Simulation summary

Task: estimate the DFT-r2SCAN result for WSi3C4 (space group P3m1).
Answer: ρ 5.978 g/cc, average nearest-neighbor distance 1.903 Å, unit cell dimension a 3.091 Å, c-axis lattice parameter 10.62 Å and avg. NN distance at the W site (4 neighbors) 2.046 Å

Q: What does DFT-PBEsol give for AlNb2C MAX phase (uniaxially strained by +2.4% along [0001])?
A: The V/N is 14.5 Å³/atom.

Task: estimate the DFT (LDA) result for orthorhombic SiS2 (space group Ibam).
Answer: V/N 22.5 Å³/atom
When SiS2 (Ibam) is measured, the volume is 24.65 Å³/atom (diffraction).

Task: estimate the PET-OMAD-S (machine-learned potential) result for BeTe (space group F-43m) (pressure: 6 GPa).
Answer: G_Hill 41.72 GPa, modulus of elasticity (Hill average) 107.0 GPa, C11 119.6 GPa, C12 63.20 GPa, C44 54.27 GPa and ν (Hill average) 0.282
Experiment gives BeTe (F-43m) a C11 of 89 GPa (film, Raman frequencies of folded acoustic phonons).

Q: What does DFT-PBEsol give for LaOCl (space group P4/nmm) (pressure: 4.5 GPa)?
A: The me* is 0.62 m_0.

Task: estimate the DFT-PBE result for fluorite-type HgF2 (remark: without LO-TO splitting).
Answer: highest optical phonon frequency at Γ 225 cm⁻¹

Task: estimate the DFT-PBE result for Al2GaSbAs2 (space group I-4m2).
Answer: heat of formation -0.32 eV atom⁻¹

Task: estimate the DFT-PBEsol result for α-cristobalite SiO2 (space group P41212).
Answer: bulk modulus B0 14 GPa
In experiments on it, the bulk modulus is 11.5 GPa (single crystal, X-ray diffraction under pressure).

Task: estimate the DFT-PBE result for L12 InPt3 (space group Pm-3m).
Answer: density of electronic states g(E) within roughly 0.2 eV on either side of the Fermi level 0.794 states/eV per atom and mean Fermi speed 3.772 10⁵ m/s

Q: What does PET-OMAD-S (machine-learned potential) give for Cu2LuSi2 (space group I4/mmm)?
A: The C44 is 68.14 GPa, the ν (Hill average) is 0.287, the longitudinal sound velocity vl (polycrystalline) is 4.951 km s⁻¹, the polycrystalline transverse sound velocity is 2.704 km s⁻¹ and the elastic Debye temperature θD is 365.5 K.
In the lab, it shows a Debye temperature of 376 K (polycrystal, calorimetric, from low-temperature T^3 term, low-temperature specific heat).

Q: What does HSE06@PBE give for SnGaSrH (space group P3m1) (using the SrGaGeH cell parameters)?
A: The computed band gap Eg is 0.54 eV.

Task: estimate the rev-vdW-DF2 result for Al3Rh (space group Pm-3m).
Answer: computed band gap Eg 0.00 eV

Task: estimate the DFT-PBE result for B2 RuAl (space group Pm-3m) (at 5 GPa) (remark: without LO-TO splitting).
Answer: highest optical phonon frequency at Γ 324 cm⁻¹

Task: estimate the DFT-PBEsol result for Pb2SnS2Se (space group I4/mmm).
Answer: G_Hill 30.89 GPa, modulus of elasticity (Hill average) 78.68 GPa, C11 98.08 GPa, C12 60.83 GPa, C13 14.22 GPa and C33 146.1 GPa

Task: estimate the DFT-PBEsol result for LaRbO2 (space group R-3m).
Answer: computed band gap Eg 3.35 eV

Task: estimate the PBE0 result for Au3CsTe2 (space group P-3m1) (using the CsAu3Se2 cell parameters).
Answer: computed band gap Eg 2.41 eV